DFT results

* Ge2 Pb1 Sn1 Te6 in P312, No. 149, -1% biaxial strain in the (0001) plane: DFT-HSE06 calculated band gap 0.00 eV
* scheelite-type LuVO$_{4}$ in I4$_{1}$/a, No. 88, -1.2% biaxial strain in the (110) plane: optB88-vdW calculated band gap 2.51 eV [lab value: unstrained LuVO4 (I41/amd): band gap 3.87 eV (luminescence excitation spectra)]